Computed values

formula, space group, case, functional, result, measured
YInN2, Cm, +2.4% biaxial strain in the (010) plane, DFT (LDA), calculated direct band gap 1.025 eV, -
InNi22B6, "F-43m, cubic", -, DFT-PBE, atomic volume 10 Å^3/atom, -
Co3Ni, P2/m, -, DFT-PBEsol, lattice parameter along the a axis 4.261 Å; lattice parameter b 2.449 Å; lattice constant c 7.929 Å; mass density 9.452 g/cm3; nearest-neighbor distance averaged over all atoms 2.422 Å; lattice parameter β (conventional cell) 90.07 °, -
Ge, "Ia-3, cubic", -, DFT (r2SCAN), atomic volume 21 Å^3/atom, "Ge (Fd-3m): volume 22.63 Å³/atom (298 K, diffraction)"